Calculated properties

SevenNet-l3i5+D3(BJ) (machine-learned potential) gives Mg₂SiCO₆ (R32, rhombohedral) a c44 of 37.43 GPa, a VRH Poisson's ratio of 0.225, a speed of sound (longitudinal, polycrystalline) of 6.690 km/s, a transverse elastic wave velocity in the polycrystal of 3.988 km/s and a θD from the mean sound velocity of 608.8 K. MACE-MPA-0 (machine-learned potential) predicts that SnSi₉ (R3m, rhombohedral) has a c44 of 33.68 GPa, a VRH Poisson's ratio of 0.286, an estimated Vickers hardness (empirical correlation) of 5.970 GPa, a speed of sound (longitudinal, polycrystalline) of 6.839 km/s, a transverse elastic wave velocity in the polycrystal of 3.741 km/s and a θD from the mean sound velocity of 444.4 K. PET-OMat-S (machine-learned potential) gives Zr₂Ta₃N₅ (I4/mmm, tetragonal) a c44 of 39.08 GPa, a VRH Poisson's ratio of 0.366, a speed of sound (longitudinal, polycrystalline) of 5.674 km/s, a transverse elastic wave velocity in the polycrystal of 2.606 km/s and a θD from the mean sound velocity of 389.2 K. rigid-ion Morse (force field) gives Mg2TiGeO6 (R3) a c44 of 59.91 GPa, a VRH Poisson's ratio of 0.292, a speed of sound (longitudinal, polycrystalline) of 8.191 km/s, a transverse elastic wave velocity in the polycrystal of 4.437 km/s and a θD from the mean sound velocity of 678.8 K. MACE-MPA-0+D3(BJ) (machine-learned potential) gives Si₂CO₂ (I4̄m2, tetragonal) (remark: doubtful: it relaxed to a cell whose proportions differ from the given one's by over 8%) a c44 of 6.14 GPa and a VRH Poisson's ratio of 0.299. MACE-MPA-0 (machine-learned potential) gives Fe₂Co₂Ni (I4mm, tetragonal) a c44 of 97.72 GPa. In the lab, Al (Fm-3m) shows a Poisson's ratio of 0.34, a longitudinal speed of sound of 6.35 km/s (commercial-purity 2S-O), a transverse speed of sound of 3.13 km/s (polycrystal, commercial purity foil, ultrasonic velocity) and a Debye temperature of 398 K (calorimetric, fitted to heat capacity curve). EAM (force field) predicts that dhcp aluminium (started as P63/mmc) has a c44 of 18.96 GPa, a VRH Poisson's ratio of 0.339, a speed of sound (longitudinal, polycrystalline) of 6.292 km/s, a transverse elastic wave velocity in the polycrystal of 3.106 km/s and a θD from the mean sound velocity of 406.8 K. PET-MAD-S 1.6 (machine-learned potential) gives TaNbCN (P4/mmm, tetragonal) a c44 of 74.72 GPa, a VRH Poisson's ratio of 0.295, a speed of sound (longitudinal, polycrystalline) of 5.975 km/s, a transverse elastic wave velocity in the polycrystal of 3.221 km/s and a θD from the mean sound velocity of 481.3 K. SevenNet-0+D3(BJ) (machine-learned potential) predicts that Sc2I3Br3 (R3) has a c44 of 3.16 GPa and a VRH Poisson's ratio of 0.261. SevenNet-l3i5 (machine-learned potential) gives CoCu (P6̄m2, hexagonal) a c44 of 53.61 GPa, a VRH Poisson's ratio of 0.347, a speed of sound (longitudinal, polycrystalline) of 5.697 km/s, a transverse elastic wave velocity in the polycrystal of 2.755 km/s and a θD from the mean sound velocity of 409.2 K. When Pb0.50Sn0.50Te (alloy, NaCl type, Fm-3m) is measured, the Debye temperature is 181.7 K (6.8e+19 carriers per cm³, from elastic constants). GGA-PBE gives PbSnTe2 (P4/mmm) a c44 of 15.44 GPa, a VRH Poisson's ratio of 0.231, a speed of sound (longitudinal, polycrystalline) of 3.243 km/s, a transverse elastic wave velocity in the polycrystal of 1.919 km/s and a θD from the mean sound velocity of 195.4 K. When ZnS (P63mc) is measured, the C44 is 28.6 GPa. Stillinger-Weber (force field) gives wurtzite zinc monosulfide (P6₃mc, hexagonal) a c44 of 20.45 GPa. In the lab, W (Im-3m) shows a C44 of 160.7 GPa (single crystal, 298 K), a Poisson's ratio of 0.283 (298 K), a longitudinal speed of sound of 5.17 km/s, a transverse speed of sound of 2.89 km/s (polycrystal, 295 K) and a Debye temperature of 400 K (bcc). r²SCAN gives wolfram (Im3̄m, cubic) a c44 of 146.5 GPa, a VRH Poisson's ratio of 0.292, a speed of sound (longitudinal, polycrystalline) of 5.288 km/s, a transverse elastic wave velocity in the polycrystal of 2.866 km/s and a θD from the mean sound velocity of 380.0 K. PET-OMat-S (machine-learned potential) predicts that Be3MgS3Se (R3m) has a c44 of 26.50 GPa, a VRH Poisson's ratio of 0.272, a speed of sound (longitudinal, polycrystalline) of 6.760 km/s, a transverse elastic wave velocity in the polycrystal of 3.784 km/s and a θD from the mean sound velocity of 486.4 K. MACE-MPA-0 (machine-learned potential) gives Co2Ir (I4/mmm) (remark: not the ground state) a c44 of 163.8 GPa, a VRH Poisson's ratio of 0.272, a speed of sound (longitudinal, polycrystalline) of 5.602 km/s, a transverse elastic wave velocity in the polycrystal of 3.137 km/s and a θD from the mean sound velocity of 450.1 K. MACE-MPA-0 (machine-learned potential) predicts that CrMoN₂ (R3̄m, rhombohedral) (remark: not the ground state) has a c44 of 120.5 GPa, a VRH Poisson's ratio of 0.324, a speed of sound (longitudinal, polycrystalline) of 6.667 km/s, a transverse elastic wave velocity in the polycrystal of 3.404 km/s and a θD from the mean sound velocity of 533.8 K. GFN1-xTB (tight binding) predicts that Ga₂PAs (P4̄m2, tetragonal) (on the lattice of In2PAs) has a c44 of 27.50 GPa, a VRH Poisson's ratio of 0.151, a speed of sound (longitudinal, polycrystalline) of 4.053 km/s, a transverse elastic wave velocity in the polycrystal of 2.599 km/s and a θD from the mean sound velocity of 282.4 K. SevenNet-0 (machine-learned potential) gives RbTlSnF₆ (P3m1, trigonal) a c44 of 7.95 GPa, a VRH Poisson's ratio of 0.340, a speed of sound (longitudinal, polycrystalline) of 2.497 km/s, a transverse elastic wave velocity in the polycrystal of 1.230 km/s and a θD from the mean sound velocity of 156.1 K. MACE-MPA-0 (machine-learned potential) gives PdNiSi₄ (R3̄m, rhombohedral) (remark: doubtful: it relaxed to a cell whose proportions differ from the given one's by over 8%) a c44 of 40.18 GPa. MACE-MPA-0 (machine-learned potential) gives Zn3HgTe4 (P63mc) a c44 of 16.00 GPa. PET-MAD-S 1.6 (machine-learned potential) gives VNbCP (P6̄m2, hexagonal) a c44 of 189.4 GPa. Measurements on ZrC (Fm-3m) find a C44 of 159.3 GPa (cubic, single crystal, 298 K), a Poisson's ratio of 0.19 (298 K), a longitudinal speed of sound of 8.24 km/s (298 K) and a Debye temperature of 700 K (from elastic constants, per gram-atom basis, average or preferred value). WC gives cubic zirconium(IV) carbide a c44 of 158.5 GPa, a VRH Poisson's ratio of 0.207, a speed of sound (longitudinal, polycrystalline) of 8.384 km/s, a transverse elastic wave velocity in the polycrystal of 5.098 km/s and a θD from the mean sound velocity of 716.3 K. PET-MAD-S 1.6 (machine-learned potential) predicts that BAlP₂ (P3m1, trigonal) has a c44 of 59.74 GPa. LDA predicts that beta-iron monoselenide (P4/nmm, tetragonal) (remark: doubtful: the cells may be in different spin or electronic states, so their differences needn't come from the stated change) has a c44 of 24.13 GPa.